Within hybrid DFT (HSE06), triclinic Y3NbO7 (P-1, triclinic) is found to have a theoretical lowest direct bandgap of 4.48 eV and a theoretical band gap in the presence of spin-orbit coupling of 4.46 eV.
hexagonal BaRhAl9 (P63/mmc, hexagonal) was studied in DFT (r2SCAN) (remark: metallic, and in good metals electrons carry most of the heat), where its bulk modulus divided by modulus of rigidity equals 2.03, its longitudinal sound velocity equals 5.73 km s⁻¹, its shear-wave speed c_s equals 3.12 km s⁻¹, its Debye sound velocity v_D equals 3.48 km s⁻¹, its characteristic Debye temperature Θ equals 389 K and its κ_L,min equals 0.94 W/(m·K).
tetragonal Hf3Ge2 (P4/mbm, tetragonal) was studied in DFT (r2SCAN), where its DOS at the Fermi level equals 0.60 per eV per atom.
Within DFT (r2SCAN), Zr2Be2Tl (Cmmm) is found to have a DOS at the Fermi level of 0.47 per eV per atom.
Within r2SCAN+U, PuBrF2 (Cmcm) is found to have a μ_0M of 0.76 T.
Within DFT (r2SCAN), monoclinic Na2Li2PaSe4 (C2/m, monoclinic) is found to have an effective valence band density of states (300 K) of 9.8e+20 per cm³, a ΔE to next VB (same spin) of 1.69 eV and an E_VBM − E_VBM(opposite spin) of 1.65 eV.
Within DFT (r2SCAN), Ca3Au4Ga7 (C2/m) is found to have a bulk resistivity times mean free path along the axis where the product is largest of 27.9 ×10⁻¹⁶ Ω m².
orthorhombic Pt5Cu2Ga (Pbam, orthorhombic) was studied in DFT (r2SCAN), where its ε_2^inter(0.5 eV) equals 120, its ε_2^inter(0.75 eV) equals 90, its ε_2^inter(1 eV) equals 64, its ε_2^inter(1.25 eV) equals 43, its ε_2^inter(1.5 eV) equals 33 and its ε_2^inter(2 eV) equals 20.
RbInMo2O8 (P-3m1) was studied in DFT (r2SCAN), where its theoretical lowest direct bandgap equals 4.63 eV.
W2AlSi (P4mm) was studied in DFT (r2SCAN), where its nearest-neighbour W–Si distance equals 2.63 Å, its nearest-neighbour Al–Si distance equals 2.66 Å and its nearest-neighbour W–Al distance equals 2.68 Å.
monoclinic Ti4Ta2C3P3 (C2/c, monoclinic) was studied in DFT (r2SCAN), where its bulk resistivity times mean free path along the axis where the product is largest equals 32.8 ×10⁻¹⁶ Ω m².
Within DFT (r2SCAN), tetragonal MoZnGa2 (I4/mmm, tetragonal) is found to have a per-atom electron population of the occupied Mo(4d) states of 5.8, an E_F-referenced center of mass of the occupied Mo 4d partial DOS of -2.25 eV, a per-atom electron population of the occupied Zn(3d) states of 9.9, an E_F-referenced center of mass of the occupied Zn 3d partial DOS of -7.67 eV, a per-atom electron population of the occupied Ga(4s) states of 1.0 and an E_F-referenced center of mass of the occupied Ga 4s partial DOS of -7.29 eV.
Within r2SCAN+U, monoclinic CsTl2NpBr8 (P2/m, monoclinic) is found to have a μ_0M of 0.047 T and a spin polarization at the Fermi level of 28 %.
monoclinic ZrNiZn11 (C2/m, monoclinic) was studied in DFT (r2SCAN), where its CIE 1976 lightness equals 78, its CIELAB a* equals 1, its CIE b* equals 0.00 and its chroma (C*_ab) equals 1.
Within hybrid DFT (HSE06), C15H8FNO2 (P-1) is found to have a theoretical lowest direct bandgap of 3.40 eV and a theoretical band gap in the presence of spin-orbit coupling of 3.20 eV.
hexagonal BaHfAs2 (P63/mmc, hexagonal) was studied in r2SCAN+rVV10, where its bulk modulus B_0 equals 72 GPa.
Within r2SCAN + spin-orbit coupling, monoclinic Ba3Ge4P6 (P21/m, monoclinic) is found to have a magnitude of the valence-band spin splitting of 0.00 meV, a linear-in-k valence-band spin-splitting parameter of 0.00 eV Å, a spin splitting of the conduction band of 0.00 meV and a conduction-band spin-splitting coefficient α of 0.00 eV Å.
Within DFT (r2SCAN), monoclinic Ca2PtAu2 (C2/m, monoclinic) is found to have an average imaginary part of the interband relative permittivity (800–2500 nm) of 25.
When C18H18Br2O10 (P-1) is measured, the volume is 10.44 Å³/atom (120 K, diffraction). Within r2SCAN+rVV10, triclinic C18H18Br2O10 (P-1, triclinic) is found to have a mean atomic volume of 9.8 Å³/atom.
Within DFT (r2SCAN), Sr3MgIr2O9 (P-3m1) is found to have an unscreened plasma frequency of 1.91 eV, a Fermi velocity v_F (rms) of 3.35 ×10⁵ m/s, a resistivity–mean free path product (ρλ) of 45.4 ×10⁻¹⁶ Ω m², a lowest plasma frequency ω_p of 0.15 eV, a plasma frequency along the direction where it is highest of 2.34 eV and a ρλ product along the best axis of 30.3 ×10⁻¹⁶ Ω m².
Within DFT (r2SCAN), tetragonal Ca2CoAgN (P4/mmm, tetragonal) is found to have an average imaginary part of the interband relative permittivity (800–2500 nm) of 17.
Within r2SCAN+rVV10 shifted to the HSE06 gap, tetragonal RbK2TeF (P4/mmm, tetragonal) is found to have an energy at which direct absorption first reaches 1 per micrometre of 3.31 eV, a theoretical absorption edge offset above E_g of 0.07 eV, an energy at which direct absorption first reaches 10 per micrometre of 3.91 eV, a linear absorption coefficient (direct transitions, 589 nm) of 0.00 per μm and an ideal PCE at 0.5 μm absorber thickness (direct transitions only) of 2.2 %.
Within r2SCAN+U, rhombohedral Co2MnFe3(PO4)6 (R3, rhombohedral) is found to have a principal component of the electric field gradient at the manganese site of 1.13 ×10²¹ V/m², an electric field gradient asymmetry η at the manganese nucleus of 0.12, a size of the Mn NMR quadrupolar coupling C_Q of 9.01 MHz and a maximum manganese nuclear quadrupole resonance (NQR) frequency of 2.69 MHz.
monoclinic Nb2WSeS5 (Cm, monoclinic) was studied in r2SCAN+rVV10, where its Fermi-level DOS projected onto Nb 4d orbitals (per eV per Nb atom) equals 1.27, its Fermi-level DOS projected onto W 5d orbitals (per eV per W atom) equals 1.17, its Fermi-level DOS projected onto Se 4p orbitals (per eV per Se atom) equals 0.22 and its Fermi-level DOS projected onto S 3p orbitals (per eV per S atom) equals 0.19.
Within DFT (r2SCAN), hexagonal CaAlSn (P63/mmc, hexagonal) is found to have a volume-specific absorption cross-section σ_abs/V of a small sphere in H₂O (400–700 nm) of 9.1 μm²/μm³ and a volume-specific absorption cross-section σ_abs/V of a small sphere in H₂O (700–1350 nm) of 1.6 μm²/μm³.
Mo(PO4)2 (P-3m1) was studied in r2SCAN + spin-orbit coupling, where its magnitude of the valence-band spin splitting equals 0.00 meV, its linear-in-k valence-band spin-splitting parameter equals 0.00 eV Å, its spin splitting of the conduction band equals 0.00 meV and its conduction-band spin-splitting coefficient α equals 0.00 eV Å.
Within DFT (r2SCAN), tetragonal Zr3NbRu2 (P4/mmm, tetragonal) is found to have a hyperbolic window width of 0.00 eV and an average imaginary part of the interband relative permittivity (800–2500 nm) of 40.
Within r2SCAN + spin-orbit coupling, monoclinic C10H6I2 (Cc, monoclinic) is found to have a magnitude of the valence-band spin splitting of 23 meV, a linear-in-k valence-band spin-splitting parameter of 0.14 eV Å and a spin splitting of the conduction band of 0.00 meV.
CrNpO4(OH)2 (P-1) was studied in DFT (r2SCAN), where its magnetic moment equals 0.30 Bohr magnetons per atom.
rhombohedral SrBi2Se4 (R-3m, rhombohedral) was studied in hybrid DFT (HSE06), where its theoretical E_g equals 1.21 eV.
Within r2SCAN shifted to the HSE06 gap, hexagonal La3MnFeS7 (P63, hexagonal) is found to have an index of refraction at 589 nm for light polarized perpendicular to the c-axis of 2.82 and a refractive index along the c axis at 589 nm of 2.78.
rhombohedral Bi6SeO12 (R-3, rhombohedral) was studied in GW (G0W0@r2SCAN), where its theoretical lowest direct bandgap equals 3.50 eV, its VBM quasiparticle weight Z equals 0.76, its QP renormalization factor Z_CBM equals 0.79, its theoretical band gap in the presence of spin-orbit coupling equals 3.17 eV and its theoretical minimum direct band gap with spin-orbit coupling equals 3.37 eV.